DFT results

Q: What does GFN1-xTB (tight binding) give for ordered In0.75Al0.25N in P3m1, no. 156?
A: The bulk modulus B is 80 GPa.

Q: What does SevenNet-0 (machine-learned potential) give for InCrCN in P4/mmm, no. 123?
A: The bulk modulus B is 196 GPa.

Q: What does r2SCAN give for KPdF3 (potassium palladium fluoride) in Pm-3m, no. 221?
A: The bulk modulus B is 81 GPa.

Task: estimate the PBEsol result for SnSi4C5 in I-4.
Answer: bulk modulus B 203 GPa

Task: estimate the PBEsol result for PbSi3C4 in Amm2, no. 38.
Answer: bulk modulus B 182 GPa

Task: estimate the MACE-MPA-0 (machine-learned potential) result for RuIrNiAl3 in P4mm.
Answer: bulk modulus B 198 GPa

Task: estimate the LDA result for ordered InP0.25Sb0.75 in P-4m2, no. 115.
Answer: bulk modulus B 51 GPa

Q: What does MACE-MPA-0 (machine-learned potential) give for ZrTiCrN3 (zirconium titanium chromium nitride) in P3m1, no. 156 (remark: not the ground state)?
A: The bulk modulus B is 242 GPa.

Q: What does r²SCAN+rVV10 give for RuP2 (ruthenium phosphide) in Pnnm, no. 58 (on the lattice of RuAs2)?
A: The bulk modulus B is 95 GPa.

Task: estimate the MACE-MPA-0 (machine-learned potential) result for GaAl2N3 (gallium aluminum nitride) in P3m1, no. 156.
Answer: bulk modulus B 183 GPa

Q: What does SevenNet-l3i5 (machine-learned potential) give for HfZrFe2Si2 (hafnium zirconium iron silicide) in P-62m, no. 189?
A: The bulk modulus B is 181 GPa.

Q: What does PET-OMat-S (machine-learned potential) give for RuCoPdSi6 in Imm2?
A: The bulk modulus B is 144 GPa.

Task: estimate the SevenNet-0 (machine-learned potential) result for KAlTe2 (potassium aluminum telluride) in P3m1, no. 156.
Answer: bulk modulus B 18 GPa

Q: What does PBEsol give for YS (yttrium sulfide) in Fm-3m, no. 225 (on the lattice of LaS)?
A: The bulk modulus B is 40 GPa.
Experimentally, YS (Fm-3m) has a bulk modulus of 93 GPa (powder, high-pressure energy-dispersive XRD).

Q: What does GFN1-xTB (tight binding) give for rock-salt VC?
A: The bulk modulus B is 213 GPa.

Q: What does EAM (force field) give for hcp Fe in P63/mmc?
A: The bulk modulus B is 102 GPa.
Experimentally, Fe (phase not stated) has a bulk modulus of 170.7 GPa (140 K).

Task: estimate the PET-OMat-S (machine-learned potential) result for cubic PbTiO3.
Answer: bulk modulus B 170 GPa
In experiments on PbTiO3 (P4mm), the bulk modulus is 81.56 GPa.

Task: estimate the PBEsol result for CdZnSc4O8 (cadmium zinc scandium oxide) in F-43m, no. 216.
Answer: bulk modulus B 157 GPa

Task: estimate the PBEsol result for rock-salt ZrO in Fm-3m, no. 225.
Answer: bulk modulus B 222 GPa

Q: What does PBEsol give for wurtzite AlP in P63mc?
A: The bulk modulus B is 87 GPa.
When AlP (F-43m) is measured, the bulk modulus is 95 GPa.

Task: estimate the RPBE result for Cd3GaN (cadmium gallium nitride) in Pm-3m, no. 221.
Answer: bulk modulus B 56 GPa

Q: What does SevenNet-l3i5 (machine-learned potential) give for Mg2ScGa3O8 (magnesium scandium gallium oxide) in R-3m, no. 166?
A: The bulk modulus B is 152 GPa.

Task: estimate the PET-OMAD-S (machine-learned potential) result for Ta3W2C5 (tantalum tungsten carbide) in I4/mmm, no. 139.
Answer: bulk modulus B 327 GPa

Q: What does PET-OMat-S (machine-learned potential) give for Ca3Ag3AsP2 in P-62c, no. 190?
A: The bulk modulus B is 64 GPa.